Computed values

1. Ti3FeRh2 in P4/mmm, (110) surface, 8.2 Å film: rMS-RPBEl work function 4.2 eV
2. germanium dioxide in C2/m, No. 12: SevenNet-0 (machine-learned potential) volume 10 Å³ per atom; vs expt.: GeO2 (P42/mnm): volume 9.20 Å³/atom (diffraction)